[r2SCAN+rVV10] Na2La2Zr3O10 (I4/mmm), at 2 GPa: hole effective mass m_h* harmonically averaged over directions = 1.384 m0
[PET-MAD-S 1.6 (machine-learned potential)] phenacite-type Ge₃N₄, +0.75% biaxial strain parallel to (0001): atomic volume = 12.5 Å^3/atom
[PBEsol0] sulvanite-type Cu3TaS4 (P-43m): calculated electronic band gap = 3.73 eV; vs expt.: band gap = 2.75 eV (powder, optical measurement)
[PBE+D3(BJ)] rock salt CsI, +1.5% biaxial strain parallel to (001): calculated direct band gap = 3.868 eV; vs expt.: unstrained CsI (Pm-3m): band gap = 6.2 eV
[r2SCAN] TiCo (Pm3̄m): atomic volume = 13.3 Å^3/atom
[HSE06@PBE] AsI₃ (R3̄), -1.6% axial strain in the [11̄00] direction: calculated direct band gap = 2.919 eV
[WC] Zn3PBi (Pmm2), +2.4% biaxial strain in the (001) plane: electronic density of states near the Fermi level (within about 0.2 eV) = 0.224 states/eV per atom, mean in-plane stress (negative in compression) = 1.226 GPa
[rev-vdW-DF2] GaBN₂ (P6̄m2): elastic stiffness coefficient c33 = 27.62 GPa, elastic stiffness coefficient c44 = 12.35 GPa, isotropic Poisson ratio (VRH) = 0.364
[LDA] Au₂Ni₃Sn₂ (Cm): atomic volume = 15.7 Å^3/atom
[PBE] Y2V2Rh3Al7 (Cmcm): unit-cell edge length a = 13.37 angstrom, b-axis lattice constant = 7.748 angstrom, lattice constant c = 9.042 angstrom
[PBEsol] BaNiF₄ (Cmc2₁), [100] axis strained by +1.5%, remaining dimensions unchanged (remark: doubtful): conduction-band effective mass = 1.67 m0
[optB88-vdW] Mo2Ta2S7Se (P3m1), on the lattice of Mo2V2S7Se (remark: doubtful): electronic density of states near the Fermi level (within about 0.4 eV) = 0.351 states/eV per atom
[r2SCAN] Mn2SeTe (P-6m2), -0.8% biaxial strain in the (0001) plane: maximum local spin moment = 4.240 Bohr magnetons
[PBE] SbGaPAs (Pm): density = 4.786 g/cm^3, average nearest-neighbor distance = 2.497 angstrom, unit-cell edge length a = 6.454 angstrom, b-axis lattice constant = 4.001 angstrom, lattice constant c = 12.37 angstrom, ∠(a, c) of the conventional cell = 104.3 deg
[PET-OMAD-S (machine-learned potential)] Hf4TaC5 (R-3m), -1% biaxial strain in the (10-10) plane: E(ε) − E(0) = 3.881 meV/atom, mean in-plane stress (negative in compression) = -5.262 GPa
[MACE-MPA-0 (machine-learned potential)] GaBP2 (R3m), +1% uniaxial strain along [0001], other dimensions held (remark: without LO-TO splitting): top zone-centre optical mode = 538 cm⁻¹
[GFN1-xTB (tight binding)] β-Si₃N₄ (P6₃/m), sheared by +4.5% between the [0001] and [112̄0] axes: calculated electronic band gap = 4.86 eV; vs expt.: unstrained Si3N4 (amorphous): band gap = 5.0 eV (approximate value)
[GFN1-xTB (tight binding)] SnSi₆Ge₇ (R3): elastic stiffness coefficient c13 = 45.77 GPa, elastic stiffness coefficient c33 = 137.7 GPa, elastic stiffness coefficient c44 = 33.52 GPa, isotropic Poisson ratio (VRH) = 0.290, empirically estimated Vickers hardness = 5.610 GPa, longitudinal wave speed c_L in a polycrystal = 5.614 km/s
[LAK] Zr₂Fe₃Ge (P6₃/mmc), +3% axial strain in the [0001] direction: electronic density of states near the Fermi level (within about 0.4 eV) = 0.462 states/eV per atom, spin polarization near the Fermi level = -2.70 %, maximum local spin moment = 2.536 Bohr magnetons
[PBEsol] TiWGe₂Si₂ (Amm2): electronic density of states near the Fermi level (within about 0.2 eV) = 0.383 states/eV per atom
[HSE06] Li2HfN2 (P-3m1): calculated electronic band gap = 2.95 eV
[PBEsol] KCeHf₂O₆ (Amm2), at p = 15 GPa: electronic density of states near the Fermi level (within about 0.2 eV) = 0.693 states/eV per atom, spin polarization near the Fermi level = 100 %, maximum local spin moment = 0.958 Bohr magnetons
[rigid-ion Morse (force field)] ordered Zr₀.₅Ti₀.₅O₂ (Cmmm), +1.6% biaxial strain parallel to (100): E(ε) − E(0) = 8.477 meV/atom, mean in-plane stress (negative in compression) = 7.116 GPa
[HSE06@PBE] paraelectric LiNbO₃, at p = 8 GPa: calculated direct band gap = 4.716 eV; vs expt.: LiNbO3 (R3c) at ambient pressure: smallest direct gap = 3.8 eV (single crystal, optical absorption)
[PW91] SbNbSe₂Te₂ (P6̄m2) (remark: doubtful: it includes the strain energy of another functional's geometry): ΔH_f = -0.30 eV per atom
[LAK] CdSnO₂ (I4mm) (remark: doubtful: it includes the strain energy of another functional's geometry): ΔH_f = -1.46 eV per atom
[PET-OMAD-S (machine-learned potential)] 2H delafossite CuInO₂, -2% biaxial strain parallel to (0001): lowest Γ-point phonon frequency excluding acoustic modes (imaginary reported as negative) = 32.45 cm⁻¹
[PBE] SrPbTi2O6 (P4/mmm), +2.4% biaxial strain in the (001) plane, other dimensions held: average nearest-neighbor distance = 2.163 angstrom, shortest Ti nearest-neighbour distance = 1.965 angstrom, longest Ti–neighbour distance in the first coordination sphere = 2.023 angstrom
[HSE06@PBE] GaAlAsSb (R3m), -3% biaxial strain parallel to (0001): calculated electronic band gap = 0.69 eV
[PBEsol] Cu₄MgSi (P6̄m2), at p = 10 GPa: unit-cell edge length a = 4.059 angstrom, lattice constant c = 4.940 angstrom, density = 7.223 g/cm^3, average nearest-neighbor distance = 2.373 angstrom, mean bond length between the Si site and its 11 nearest neighbours = 2.528 angstrom
[r2SCAN] SrZnAl₂As (P3m1): ΔH_f = -0.38 eV per atom
[r2SCAN] LiO₃Cl (Pnma) (remark: doubtful: it includes the strain energy of another functional's geometry): ΔH_f = -0.75 eV per atom; vs expt.: LiO3Cl (phase not stated): formation enthalpy = -87.36 kcal/mol